First-principles data

## nickeline (NiAs), -1% biaxial strain in the (0001) plane
DFT-PBEsol results
volume: 13.7 Å³/atom
experiment: unstrained NiAs (P63/mmc): volume = 14.07 Å³/atom (diffraction)